Relaxed structures from a DFT study of Au on Zn's site in ZnO (P63mc); Au relaxed off the site

They can include metastable forms, forms that only their symmetry keeps from distorting, and reference structures, such as a clean host or a free molecule. Many lattices were held, and may come from another functional.

A supercell with the defect (1 Au, 36 O and 35 Zn atoms, charge +1), relaxed in r2SCAN:
72
Lattice="9.7223 0 0 4.8612 8.4198 0 0 0 10.4402" pbc="T T T"
Zn 3.174 1.858 0.002
Zn 11.301 4.623 0.002
Zn 4.826 4.655 0.001
Zn 8.066 4.68 0
Zn 6.468 7.445 0
Au 9.285 1.614 0.361
O 3.318 1.893 1.973
O 6.559 1.876 1.951
O 4.881 4.687 1.977
O 8.126 4.696 1.981
O 11.403 4.733 1.973
O 6.509 7.496 1.981
O 9.746 7.497 1.977
O 13.008 7.546 1.952
O 9.934 1.993 2.221
Zn 4.92 0.944 2.599
Zn 3.264 3.755 2.626
Zn 6.505 3.763 2.598
Zn 4.891 6.556 2.599
Zn 8.126 6.562 2.626
Zn 11.38 6.595 2.6
Zn 1.793 0.897 2.681
Zn 8.15 0.962 2.684
Zn 9.777 3.911 2.679
O 1.661 0.924 4.634
O 4.869 0.939 4.574
O 8.124 0.947 4.62
O 3.244 3.742 4.605
O 6.494 3.756 4.572
O 9.735 3.782 4.632
O 4.881 6.55 4.573
O 8.11 6.553 4.6
O 11.35 6.553 4.574
Zn 6.469 1.895 5.191
Zn 9.776 1.902 5.196
Zn 4.871 4.681 5.213
Zn 8.098 4.689 5.249
Zn 9.733 7.49 5.216
Zn 12.979 7.46 5.19
Zn 3.27 1.88 5.258
Zn 11.367 4.696 5.257
Zn 6.49 7.473 5.251
O 3.206 1.857 7.235
O 6.43 1.88 7.162
O 9.714 1.864 7.174
O 4.846 4.667 7.194
O 8.097 4.663 7.226
O 11.317 4.652 7.235
O 12.947 7.431 7.16
O 6.468 7.484 7.227
O 9.714 7.478 7.196
Zn 8.073 0.917 7.609
Zn 4.838 0.923 7.824
Zn 3.236 3.737 7.835
Zn 6.467 3.739 7.822
Zn 4.852 6.534 7.822
Zn 8.096 6.543 7.825
Zn 11.322 6.532 7.823
Zn 1.579 0.938 7.866
Zn 9.706 3.703 7.865
O 7.921 0.828 9.558
O 1.565 0.897 9.845
O 4.801 0.918 9.811
O 3.209 3.721 9.816
O 6.453 3.732 9.808
O 9.666 3.715 9.841
O 4.84 6.525 9.808
O 8.085 6.537 9.808
O 11.301 6.503 9.81
Zn 6.398 1.873 10.397
Zn 12.926 7.407 10.399
Zn 9.698 7.467 10.439

A supercell with the defect (1 Au, 96 O and 95 Zn atoms, charge +1), relaxed in r2SCAN:
192
Lattice="12.9631 0 0 6.4815 11.2264 0 0 0 15.6603" pbc="T T T"
Zn 3.195 1.86 0.008
Zn 14.55 4.644 0.009
Zn 11.313 4.696 0.004
Zn 8.102 10.256 0.004
Au 12.531 1.622 0.359
O 9.78 1.871 1.949
O 17.853 10.34 1.948
O 3.302 1.885 1.982
O 6.523 1.878 1.968
O 4.877 4.687 1.975
O 8.118 4.677 1.973
O 11.358 4.691 1.988
O 14.627 4.723 1.982
O 6.489 7.497 1.973
O 9.725 7.485 1.972
O 12.973 7.494 1.976
O 16.231 7.516 1.969
O 8.121 10.296 1.987
O 11.357 10.294 1.977
O 14.605 10.303 1.968
O 13.153 1.98 2.239
Zn 4.915 0.935 2.612
Zn 8.134 0.943 2.6
Zn 6.491 3.748 2.607
Zn 3.262 3.754 2.618
Zn 9.735 3.753 2.608
Zn 4.871 6.553 2.607
Zn 8.105 6.55 2.606
Zn 11.347 6.573 2.615
Zn 14.61 6.594 2.612
Zn 9.746 9.346 2.615
Zn 6.497 9.361 2.608
Zn 12.981 9.365 2.607
Zn 16.227 9.378 2.601
Zn 1.778 0.894 2.693
Zn 11.369 0.951 2.685
Zn 13.006 3.898 2.694
O 1.663 0.932 4.649
O 4.886 0.94 4.589
O 8.131 0.948 4.576
O 11.372 0.952 4.62
O 3.255 3.75 4.596
O 6.493 3.747 4.584
O 9.737 3.747 4.584
O 12.983 3.781 4.649
O 4.871 6.556 4.584
O 8.113 6.555 4.583
O 11.354 6.562 4.59
O 14.599 6.568 4.589
O 6.493 9.366 4.584
O 9.739 9.358 4.59
O 12.979 9.365 4.584
O 16.229 9.375 4.576
Zn 3.287 1.89 5.25
Zn 6.505 1.878 5.217
Zn 9.734 1.888 5.24
Zn 13.009 1.897 5.239
Zn 4.878 4.688 5.225
Zn 8.111 4.685 5.214
Zn 11.339 4.701 5.241
Zn 6.492 7.488 5.214
Zn 9.731 7.489 5.227
Zn 12.975 7.495 5.225
Zn 16.222 7.501 5.217
Zn 8.12 10.276 5.241
Zn 11.358 10.296 5.225
Zn 14.599 10.3 5.208
Zn 17.845 10.292 5.24
Zn 14.623 4.709 5.25
O 3.252 1.878 7.221
O 6.482 1.873 7.195
O 9.724 1.874 7.211
O 12.97 1.874 7.216
O 4.861 4.678 7.204
O 8.1 4.679 7.192
O 11.341 4.685 7.212
O 14.596 4.684 7.222
O 6.482 7.481 7.192
O 9.724 7.485 7.204
O 12.966 7.485 7.204
O 16.206 7.484 7.195
O 8.108 10.285 7.212
O 11.344 10.293 7.204
O 14.583 10.291 7.186
O 17.827 10.291 7.212
Zn 1.632 0.932 7.827
Zn 4.869 0.934 7.841
Zn 8.096 0.932 7.818
Zn 11.348 0.939 7.83
Zn 6.483 3.743 7.828
Zn 9.719 3.753 7.827
Zn 12.967 3.754 7.827
Zn 4.862 6.549 7.828
Zn 8.102 6.549 7.827
Zn 11.345 6.555 7.841
Zn 14.586 6.555 7.842
Zn 6.489 9.346 7.827
Zn 9.73 9.353 7.841
Zn 12.965 9.356 7.828
Zn 16.197 9.352 7.818
Zn 3.248 3.745 7.855
O 1.62 0.927 9.808
O 4.847 0.933 9.822
O 8.076 0.925 9.797
O 11.33 0.929 9.818
O 3.23 3.735 9.836
O 6.474 3.739 9.81
O 12.955 3.746 9.808
O 9.716 3.756 9.804
O 4.855 6.544 9.81
O 8.098 6.547 9.807
O 11.338 6.547 9.821
O 14.575 6.538 9.823
O 6.489 9.343 9.805
O 16.182 9.339 9.797
O 9.717 9.352 9.821
O 12.954 9.35 9.809
Zn 6.467 1.871 10.438
Zn 9.69 1.881 10.383
Zn 12.968 1.875 10.396
Zn 4.856 4.675 10.44
Zn 8.092 4.68 10.436
Zn 11.34 4.676 10.445
Zn 6.478 7.475 10.435
Zn 9.716 7.48 10.439
Zn 12.959 7.483 10.442
Zn 16.197 7.472 10.438
Zn 8.098 10.289 10.445
Zn 11.339 10.287 10.441
Zn 14.573 10.285 10.431
Zn 17.815 10.26 10.383
Zn 3.228 1.863 10.457
Zn 14.57 4.671 10.457
O 3.199 1.854 12.446
O 6.448 1.866 12.422
O 9.665 1.883 12.366
O 12.948 1.862 12.386
O 14.549 4.65 12.446
O 4.838 4.665 12.424
O 8.083 4.675 12.419
O 11.339 4.661 12.431
O 6.468 7.47 12.418
O 9.712 7.478 12.423
O 12.953 7.476 12.425
O 16.183 7.458 12.421
O 17.805 10.237 12.366
O 8.085 10.296 12.431
O 11.33 10.286 12.425
O 14.57 10.283 12.415
Zn 11.303 0.913 12.813
Zn 4.833 0.928 13.05
Zn 8.071 0.929 13.023
Zn 6.465 3.739 13.043
Zn 9.705 3.74 13.029
Zn 4.85 6.537 13.043
Zn 8.092 6.544 13.043
Zn 11.332 6.538 13.04
Zn 14.563 6.527 13.05
Zn 6.47 9.342 13.028
Zn 12.948 9.347 13.042
Zn 16.183 9.332 13.023
Zn 9.707 9.352 13.04
Zn 1.573 0.938 13.084
Zn 3.225 3.733 13.055
Zn 12.942 3.7 13.084
O 11.169 0.836 14.765
O 4.824 0.931 15.035
O 8.065 0.927 15.013
O 3.213 3.726 15.04
O 6.463 3.737 15.026
O 9.705 3.743 15.02
O 4.847 6.536 15.026
O 8.093 6.544 15.027
O 14.561 6.518 15.035
O 11.332 6.552 15.027
O 6.473 9.34 15.019
O 9.719 9.345 15.027
O 12.952 9.35 15.027
O 16.177 9.328 15.013
O 1.591 0.898 15.059
O 12.915 3.736 15.059
Zn 6.445 1.87 15.65
Zn 9.656 1.883 15.613
Zn 17.8 10.228 15.613
Zn 14.568 10.282 15.647
Zn 4.839 4.665 15.657
Zn 8.078 4.678 15.653
Zn 6.469 7.465 15.653
Zn 9.711 7.478 15.653
Zn 12.955 7.481 15.656
Zn 16.184 7.453 15.65
Zn 11.335 10.285 15.657

A supercell with the defect (1 Au, 36 O and 35 Zn atoms, charge +1), relaxed in HSE06 with r2SCAN's correction to the forces for the k-mesh:
72
Lattice="9.7644 0 0 4.8822 8.4562 0 0 0 10.4873" pbc="T T T"
Zn 3.189 1.865 0.004
Zn 11.346 4.649 0.004
Zn 8.076 4.71 0.01
Zn 6.489 7.459 0.01
Zn 9.736 7.501 0.001
Au 9.369 1.652 0.333
O 6.604 1.886 1.942
O 13.073 7.595 1.942
O 3.333 1.898 1.983
O 4.897 4.706 1.985
O 8.158 4.717 1.996
O 11.448 4.756 1.983
O 6.537 7.524 1.996
O 9.791 7.532 1.988
O 9.991 2.009 2.166
Zn 4.945 0.951 2.606
Zn 3.273 3.768 2.638
Zn 6.528 3.779 2.612
Zn 4.91 6.581 2.612
Zn 8.163 6.591 2.642
Zn 11.434 6.625 2.606
Zn 1.802 0.898 2.689
Zn 8.166 0.955 2.712
Zn 9.816 3.929 2.689
O 1.666 0.932 4.645
O 4.896 0.948 4.589
O 8.165 0.956 4.645
O 3.256 3.759 4.625
O 6.522 3.773 4.594
O 9.777 3.796 4.645
O 4.901 6.581 4.594
O 8.147 6.583 4.623
O 11.406 6.586 4.589
Zn 6.499 1.908 5.222
Zn 9.824 1.915 5.228
Zn 4.889 4.703 5.236
Zn 9.779 7.526 5.234
Zn 13.038 7.494 5.222
Zn 3.284 1.888 5.278
Zn 8.136 4.711 5.271
Zn 11.413 4.72 5.278
Zn 6.52 7.511 5.271
O 6.455 1.884 7.199
O 9.759 1.875 7.21
O 4.855 4.682 7.225
O 9.749 7.507 7.223
O 12.997 7.466 7.199
O 3.212 1.858 7.266
O 8.122 4.681 7.259
O 11.353 4.671 7.266
O 6.488 7.511 7.259
Zn 8.108 0.922 7.637
Zn 1.578 0.93 7.9
Zn 4.85 0.922 7.852
Zn 3.234 3.745 7.866
Zn 9.732 3.719 7.9
Zn 6.483 3.754 7.854
Zn 4.865 6.555 7.854
Zn 8.124 6.569 7.858
Zn 11.361 6.557 7.852
O 8.016 0.87 9.609
O 6.471 3.749 9.85
O 4.855 6.549 9.85
O 1.537 0.893 9.915
O 4.822 0.921 9.851
O 3.209 3.732 9.859
O 9.679 3.704 9.915
O 11.345 6.535 9.851
O 8.118 6.566 9.851
Zn 6.418 1.885 10.431
Zn 12.977 7.435 10.431
Zn 4.835 4.671 10.486

A supercell with the defect (1 Au, 36 O and 35 Zn atoms, charge +1), relaxed in PBEsol with r2SCAN's correction to the forces for the k-mesh:
72
Lattice="9.708 0 0 4.854 8.4074 0 0 0 10.449" pbc="T T T"
Zn 3.171 1.857 0.004
Zn 11.284 4.62 0.003
Zn 4.821 4.651 0.002
Zn 8.06 4.674 0.001
Zn 6.46 7.443 0.001
Au 9.267 1.611 0.361
O 3.307 1.889 1.973
O 6.535 1.874 1.951
O 4.868 4.678 1.976
O 8.106 4.688 1.98
O 11.38 4.722 1.972
O 6.493 7.481 1.98
O 9.725 7.483 1.975
O 12.981 7.525 1.952
O 9.913 1.988 2.212
Zn 4.903 0.938 2.604
Zn 3.252 3.746 2.631
Zn 6.488 3.755 2.603
Zn 4.878 6.542 2.603
Zn 8.107 6.55 2.63
Zn 11.354 6.58 2.605
Zn 1.782 0.893 2.68
Zn 8.132 0.958 2.668
Zn 9.754 3.901 2.679
O 1.657 0.925 4.632
O 4.86 0.939 4.576
O 8.112 0.947 4.606
O 3.238 3.739 4.607
O 6.485 3.755 4.575
O 9.72 3.777 4.63
O 4.875 6.542 4.575
O 8.098 6.545 4.603
O 11.331 6.544 4.577
Zn 6.463 1.894 5.19
Zn 9.758 1.899 5.197
Zn 4.863 4.677 5.22
Zn 9.719 7.481 5.225
Zn 12.96 7.454 5.189
Zn 3.264 1.879 5.264
Zn 8.088 4.685 5.255
Zn 11.349 4.691 5.263
Zn 6.482 7.466 5.256
O 3.196 1.852 7.239
O 6.416 1.876 7.161
O 9.696 1.861 7.173
O 11.294 4.644 7.238
O 4.833 4.658 7.198
O 8.081 4.655 7.229
O 12.923 7.419 7.159
O 6.454 7.472 7.231
O 9.695 7.465 7.203
Zn 8.056 0.913 7.611
Zn 4.826 0.921 7.832
Zn 3.225 3.729 7.844
Zn 6.452 3.731 7.828
Zn 4.84 6.523 7.829
Zn 8.078 6.53 7.835
Zn 11.302 6.52 7.831
Zn 1.57 0.935 7.878
Zn 9.686 3.693 7.877
O 7.914 0.831 9.557
O 4.799 0.922 9.817
O 3.205 3.719 9.822
O 6.445 3.732 9.811
O 9.655 3.703 9.85
O 4.837 6.517 9.812
O 8.076 6.531 9.815
O 11.29 6.499 9.815
O 1.557 0.905 9.853
Zn 6.4 1.876 10.409
Zn 12.915 7.407 10.411
Zn 9.69 7.462 10.447
